Calculated properties

Measurements on V2TmK3O8 (P-3m1) find a volume of 16.29 Å³/atom (293 K, diffraction). When glaserite-type V₂TmK₃O₈ is calculated with r²SCAN, the volume is 16.0 Å^3/atom. We ran r²SCAN on Ni₂ZrLi (Fm-3m) and found that its volume is 13.9 Å^3/atom. Experimentally, BiBr3 (C2/m) has a volume of 36.37 Å³/atom (diffraction). When BiBr₃ (Pnnm) is calculated with r2SCAN+D4, the volume is 34.6 Å^3/atom. We ran r²SCAN on Hg₁₇La₂ (R-3m) and found that its volume is 26.1 Å^3/atom. We ran r²SCAN on Li₅NCl₂ (P-6m2) and found that its volume is 14.0 Å^3/atom. We ran r²SCAN on GaGe₃Si₆ (I-4m2) and found that its volume is 21.2 Å^3/atom. We ran r²SCAN on Re₂BaO₈ (R3) and found that its volume is 24.9 Å^3/atom. When TlAuK₆Se₃ (P6₃mc) is calculated with r2SCAN+rVV10, the volume is 33.4 Å^3/atom.